Calculated properties

Compound, Space group, System, Method, Remark, Result, observed
orthorhombic CuLi2O2, #44, -, DFT-LDA, -, mass density 3.723 g/cc; mean distance to the closest neighbouring atom 1.907 Å, "CuLi2O2 (Immm): density 3.68 g/cm³ (single crystal, X-ray diffraction)"
GaS, -, "atomically thin sheet, -1.2% biaxial strain in its plane", WC, -, lowest ω_opt(Γ) (< 0 if imaginary) 68.00 1/cm, -
monoclinic SnZrMg4O8, #10, +3% biaxial strain in the (001) plane, DFT (r2SCAN), -, strain energy per atom 16.16 meV per atom; half-trace of the in-plane stress tensor (compression negative) 7.557 GPa, -
orthorhombic Ti2SrBaO6, #38, on the lattice of BaSrZr2O6, HSEsol, -, theoretical Eg^dir 4.252 eV, "Ti2SrBaO6 (alloy, Pm-3m): smallest direct gap 3.96 eV (film, optical transmittance)"
tetragonal CuCoAl2, #123, -, DFT (r2SCAN), -, theoretical band-gap energy 0.00 eV, -
NiAs-type PtSb, #194, -, MACE-MPA-0 (machine-learned potential), -, volume per atom 21.5 Å³ per atom, volume 20.10 Å³/atom (diffraction)
rhombohedral SrAu4P2, #166, -, DFT (PBEsol), -, mass density 11.57 g/cc; mean distance to the closest neighbouring atom 2.633 Å; cell length a 4.395 Å; lattice constant c 24.12 Å; average distance from the Au site to its first coordination shell 2.802 Å, -
orthorhombic MnRb2Te2, #72, -0.75% biaxial strain in the (001) plane, DFT (PBEsol), -, volume per atom 37.9 Å³ per atom, unstrained MnRb2Te2 (Ibam): volume 39.08 Å³/atom (diffraction)
ScGe, Cmcm, +0.5% biaxial strain in the (100) plane, BLYP, -, DOS near EF (about ±0.2 eV) 0.531 states/eV per atom; average Fermi velocity 4.106 10⁵ m/s, -
cubic Ru2Nb, #227, -, PET-OMat-S (machine-learned potential), without LO-TO splitting, highest-frequency Γ mode without LO–TO splitting 284 1/cm, -
Bi2SnTe4, -, atomically thin sheet, HSE06@PBE, -, IP 4.99 eV, -
SnGe3O8, P2, +2% uniaxial strain along [001], DFT (PBEsol), -, strain energy per atom 3.501 meV per atom; uniaxial stress σ (positive in tension) 5.875 GPa, -